How well do first-principles methods describe atacamite-type Cd2(OH)3Cl?

Volume: calculated: r2SCAN 14 Å³/atom | lab: 13.99 Å³/atom (diffraction)